{"compound": "Ba3Nb32VO56", "space_group": "P1, triclinic", "method": "r²SCAN", "remark": "the magnetic order is undecided", "net spin moment [μB/atom]": 0.03}
{"compound": "Ba2ZnH2O2", "space_group": "I4/mmm, tetragonal", "method": "HSE06", "calculated VBM–CBM gap [eV]": 2.63}
{"compound": "Sn6Sb4OTe", "space_group": "Cm, monoclinic", "method": "r²SCAN", "incompressibility [GPa]": 37}
{"compound": "antiperovskite Fe3InN", "system": "(100) surface plane", "method": "r²SCAN", "remark": "on the Fe2N side of (100), next to Fe", "energy of dissociatively adsorbed CO2 with adjacent fragments, using the r²SCAN functional [eV]": -0.18}
{"compound": "PbMgI4", "space_group": "P2/m, monoclinic", "method": "r2SCAN+rVV10", "calculated VBM–CBM gap [eV]": 2.99}
{"compound": "RuTaO5", "space_group": "P2/c, monoclinic", "method": "r²SCAN", "incompressibility [GPa]": 152}
{"compound": "YMgNiBi2", "space_group": "R3m, rhombohedral", "system": "(01-18) surface plane", "method": "r²SCAN", "remark": "on the first side of (01−18), with the saddle 0.32 eV below the gas", "r2SCAN H2(g) dissociative chemisorption barrier [eV]": 0}
{"compound": "LiCa2ICl4", "space_group": "P-1, triclinic", "method": "HSE06", "calculated direct band gap [eV]": 6.24}
{"compound": "MgSnS2", "space_group": "R-3m, rhombohedral", "method": "HSE06+D3", "calculated VBM–CBM gap [eV]": 0.73}
{"compound": "CsTiReN4", "space_group": "R-3m", "method": "r2SCAN+rVV10", "incompressibility [GPa]": 50}
{"compound": "CuCd2Zn4AlS8", "space_group": "P-42m, tetragonal", "method": "r²SCAN", "V/N [A^3/atom]": 20.6}
{"compound": "ScS2", "space_group": "Immm, orthorhombic", "method": "r²SCAN", "calculated VBM–CBM gap [eV]": 0.84}
{"compound": "antifluorite Li2S", "space_group": "Fm-3m", "method": "TDDFT on the F centre (PBE0, in an embedded cluster)", "TDDFT mean energy of the F-centre absorption band [eV]": 3.00, "photon energy hν of the lowest F-centre band component (TDDFT) [eV]": 3.00, "F-band splitting from TDDFT [eV]": 0.00}
{"compound": "KNi8Be4P3", "space_group": "P4/mmm, tetragonal", "method": "r²SCAN", "E_f [eV per atom]": -0.45}
{"compound": "ordered Sn0.1Si0.9", "space_group": "P2/c, monoclinic", "method": "r²SCAN", "E_f [eV per atom]": 0.06}
{"compound": "K12Hg2AsTe5", "space_group": "R-3m, rhombohedral", "system": "neutral vacancy on the Te sublattice, Te-rich conditions", "method": "r2SCAN+rVV10", "formation energy E_f [eV]": 3.93}
{"compound": "PtSc2Te2", "space_group": "P-3m1, trigonal", "method": "r²SCAN", "net spin moment [μB/atom]": 0.00}
{"compound": "beryllia", "space_group": "R3m, rhombohedral", "method": "HSE06", "calculated direct band gap [eV]": 9.56, "observed": "BeO (wurtzite, P63mc): band gap = 10.63 eV (77 K, direct)"}
{"compound": "Fe2VSi", "space_group": "Ama2, orthorhombic", "method": "r²SCAN", "net spin moment [μB/atom]": 0.92}
{"compound": "CsAuTeSe2", "space_group": "C2/m, monoclinic", "method": "r2SCAN+rVV10", "shear modulus μ [GPa]": 7, "tensile modulus [GPa]": 18}
{"compound": "Li2HoYTe4", "space_group": "P2/m, monoclinic", "method": "r2SCAN+rVV10", "theoretical density [g/cm³]": 5.72, "energy above the convex hull of competing phases [meV/atom]": 37}
{"compound": "InGa2N3", "space_group": "Cmc2_1, orthorhombic", "method": "HSE06", "calculated direct band gap [eV]": 2.19, "theoretical density [g/cm³]": 6.52}
{"compound": "RbZr4Cl5", "space_group": "P2_1/m, monoclinic", "method": "r2SCAN+rVV10", "V/N [A^3/atom]": 25.0}
{"compound": "Zn16(O2)2(OH)15F13", "space_group": "P1, triclinic", "method": "HSE06", "calculated direct band gap [eV]": 4.26}
{"compound": "Cu2WO4", "space_group": "I4_1/amd, tetragonal", "method": "r2SCAN+U+rVV10", "V/N [A^3/atom]": 14.0, "observed": "Cu2WO4 (P1): volume = 12.58 Å³/atom (diffraction)"}
{"compound": "MnGe2O6", "space_group": "Pbcn, orthorhombic", "method": "r²SCAN", "shear modulus μ [GPa]": 150, "tensile modulus [GPa]": 376}
{"compound": "CsGa3Te4", "space_group": "Pbam, orthorhombic", "method": "HSE06", "calculated VBM–CBM gap [eV]": 1.46}
{"compound": "BaSc2Se4", "space_group": "Pnma, orthorhombic", "system": "(100) surface plane", "method": "r²SCAN", "ionization energy [eV]": 3.63}
{"compound": "Tl23Hg(P2O7)6", "space_group": "P3, trigonal", "method": "r²SCAN", "theoretical density [g/cm³]": 7.46, "energy above the convex hull of competing phases [meV/atom]": 24, "atomization energy per atom [eV per atom]": 4.43}
{"compound": "ThOs2P2", "space_group": "P4/nmm, tetragonal", "method": "r²SCAN", "V/N [A^3/atom]": 16.7}
{"compound": "WZnAl2", "space_group": "I4/mmm, tetragonal", "method": "r²SCAN", "calculated VBM–CBM gap [eV]": 0.00}
{"compound": "LiCo2Ni2", "space_group": "I4/mmm, tetragonal", "method": "r²SCAN", "remark": "the magnetic order is undecided", "net spin moment [μB/atom]": 0.95}